First-principles data

LiNGeO [R3̄, no. 148]
functional: GW (G0W0 from PBEsol)
theoretical energy gap: 2.41 eV

In₄SnC₂Se [P6̄m2, no. 187]
functional: rSCAN
theoretical energy gap: 0.00 eV

Cd2LuSbO6 [C2/m]
functional: PBEsol+D3
theoretical energy gap: 1.67 eV

LaTaN₂O [Fmmm, no. 69], +1.5% biaxial strain in the (100) plane
functional: optB86b-vdW
theoretical energy gap: 0.71 eV
experiment: unstrained LaTaN2O (perovskite): optical gap = 2.0 eV (powder, 298 K, diffuse reflectance onset)

ordered Zn₀.₇₅Hg₀.₂₅S₀.₇₅Te₀.₁₂₅Se₀.₁₂₅ [Imm2, no. 44], +0.8% biaxial strain in the (001) plane
functional: HSE06
theoretical energy gap: 1.64 eV

YbNiIn2 [Cmcm], -3% uniaxial strain along [010]
functional: HSE12s
theoretical energy gap: 0.00 eV

Ba₂UCoO₆ [Fm3̄m, no. 225]
functional: HSE06
remark: doubtful
theoretical energy gap: 2.41 eV

Ca₂Ag₇AuP₄ [Pm, no. 6], -2.4% biaxial strain in the (001) plane
functional: r²SCAN
theoretical energy gap: 0.00 eV

Pt₂Al [Pmma, no. 51], -3% biaxial strain in the (100) plane
functional: rMS-RPBEl
theoretical energy gap: 0.00 eV

CoMoAs2 [P63/mmc]
functional: HSE06
theoretical energy gap: 0.00 eV

In₃Se₂S [P3m1, no. 156]
functional: MS-PBEl
theoretical energy gap: 0.95 eV

WAlSe₄ [Pmmm, no. 47]
functional: r²SCAN
theoretical energy gap: 0.00 eV

LiAlSnSe₄ [I4̄, no. 82]
functional: HSE06
theoretical energy gap: 2.73 eV

copper zinc germanium selenide (Cu₂ZnGeSe₄) [Pmn2₁, no. 31], +1.6% biaxial strain in the (100) plane
functional: HSE06
theoretical energy gap: 0.89 eV
experiment: unstrained Cu2ZnGeSe4 (phase not stated): band gap = 1.57 eV (300 K, direct, average or recommended value)

C₁₈H₄Br₄N₄S₄ [P1̄, no. 2]
functional: HSE06+D3(BJ)
theoretical energy gap: 1.98 eV

Zr₂VGe₆ [C222, no. 21]
functional: PBEsol+DMFT
theoretical energy gap: 0.00 eV

ordered SrHg₁.₅Zn₀.₅Ga₂ [P4̄m2, no. 115]
functional: HSE06
theoretical energy gap: 0.00 eV

SrPtO₃ [P6₃/mmc, no. 194]
functional: vdW-DF3-opt1
theoretical energy gap: 1.56 eV

TiMoIr₄Ag₂ [P4̄m2, no. 115]
functional: PBEsol+DMFT
theoretical energy gap: 0.00 eV

Bi₃As₅Te₆ [Pm, no. 6], +2% biaxial strain in the (001) plane, other dimensions held
functional: HSE06
theoretical energy gap: 0.00 eV

Cu₂CdSiS₄ [Pmn2₁, no. 31], -0.75% biaxial strain in the (010) plane
functional: HSE06
theoretical energy gap: 2.42 eV
experiment: unstrained Cu2CdSiS4 (wurtz-stannite, Pmn21): band gap = 2.45 eV (300 K, indirect)

HfZrMoTiO8 [P222]
functional: HSE06
theoretical energy gap: 1.95 eV

IrCu₁₁ [P6̄2m, no. 189]
functional: PBEsol
theoretical energy gap: 0.00 eV

PtTe2 [P21/c]
functional: optB88-vdW
theoretical energy gap: 0.00 eV
experiment: PtTe2 (1T monolayer, P-3m1): band gap = 0.51 eV (monolayer, film, scanning tunneling spectroscopy)

LiZrRhSi [F4̄3m, no. 216]
functional: r²SCAN
theoretical energy gap: 1.77 eV

TaNbO₅ [Pm, no. 6], +1.6% biaxial strain in the (001) plane
functional: AM05
theoretical energy gap: 1.51 eV

C₈H₁₈N₂Te₄ [C2/m, no. 12], -1.5% biaxial strain in the (100) plane
functional: HSE06+D3(BJ)
theoretical energy gap: 1.31 eV

Pd7Au [Fm-3m]
functional: r²SCAN
theoretical energy gap: 0.00 eV

Ti₃Ga₄ [Immm, no. 71], +2% uniaxial strain along [100], other dimensions held
functional: PBEsol
theoretical energy gap: 0.00 eV

MnCo2Ga3 [P4/mmm]
functional: BEEF-vdW
theoretical energy gap: 0.00 eV

FeSi-type chromium monosilicide, +1.5% biaxial strain in the (111) plane
functional: PBEsol
theoretical energy gap: 0.00 eV
experiment: unstrained CrSi (P213): band gap = 0 eV (metallic, no gap)

C₆H₁₀ClNPbS₂ [P1̄, no. 2]
functional: DD-PBE0
theoretical energy gap: 5.14 eV